crystal  symmetry  case  experimental value  theory  calculated energy gap [eV]
Be3HgS4  Pm  4.5 GPa  -  HSE06@PBE  2.81
Bi2ZnBa2  Ibam  under biaxial strain of +1.5% in the (010) plane  -  HSE06@PBE  0.46
NbTaY2O8  C2  under uniaxial strain of -1.5% in the [001] direction  -  DFT-r2SCAN  4.14
Ge2N2O  Cmc21  -  -  HSE06@PBE  4.29
WSSe  Cm  +0.8% biaxial strain in the (100) plane  WSSe (P3m1): optical gap 1.89 eV (film, 1 layer, 4 K, reflectance contrast and photoluminescence)  DFT (LDA)  0.74
CaC2-type barium dicarbide  -  -  -  GW (G₀W₀@PBE)  3.45
Al3PAsSb  P3m1  -1% uniaxial strain along [11-20]  -  PBE0  1.76
MoLaMgNaO6  F-43m  -  -  HSE06@PBE  3.76
VTaS5  P2/m  -  -  DFT-PBE  0.00
Sb2S3  -  sheet  -  PW91  1.20
ZrCuBaO4  I4mm  8 GPa  -  DFT-PBEsol  0.00
Bi4NiCr3  P-3m1  at the lattice parameters of Cr3NiSb4  -  DFT-r2SCAN  0.00
Li2HCl  R-3m  -  -  HSE06@PBE  5.13
WCrSe4  P-6m2  +4.5% shear strain between [1-100] and [0001]  -  DFT-r2SCAN  0.36
ordered Sn0.625Ge0.375O  Cm  1 GPa  -  HSE06@PBE  2.09
K3Cl2I  P-6m2  6 GPa  -  GW (G₀W₀@LDA)  5.51
CuIr2  Fm-3m  20 GPa  -  PW91  0.00
Zn3HgSe2Te2  P3m1  +3% biaxial strain in (0001), no Poisson relaxation  -  HSE06+D3(BJ)  0.42
GaTlZnO4  R3m  under uniaxial strain of +1% in the [11-20] direction  -  HSE03  1.53
SnGeBi4Te8  -  2D sheet  -  DFT-r2SCAN  0.37
HfAl2MgO6  Pmma  Pmma ordering, 33% unlike pairs  -  PBE0@PBE  5.50
Ga2AlInO6  Cm  under uniaxial strain of +1.2% in the [100] direction  -  r²SCAN0  4.88
SnPBr  P3m1  -  -  HSE06@PBE  1.22
TiHfSrBaO6  Cm  under uniaxial strain of -2% in the [001] direction  -  GLLB-SC  4.72